Q: What does optPBE-vdW give for 1T-PdSe2 (P-3m1)?
A: The theoretical band gap is 0.0 eV.
In the lab, PdSe2 (Pbca) shows a band gap of 0.4 eV (powder, resistivity).

Task: estimate the optPBE-vdW result for Ti9Zn3CN2 (P-3m1) (remark: doubtful: it includes the strain energy of another functional's geometry).
Answer: energy of formation -0.8 eV per atom

Q: What does DFT-PBEsol give for the Ti-W-Al compound TiW5Al2 (P-4m2) (remark: without LO-TO splitting)?
A: The top optical phonon is 353 cm⁻¹.

Q: What does DFT (r2SCAN) give for Cs2IrF6 (cesium iridium fluoride) (Fm-3m)?
A: The net moment is 0.1 μB per atom.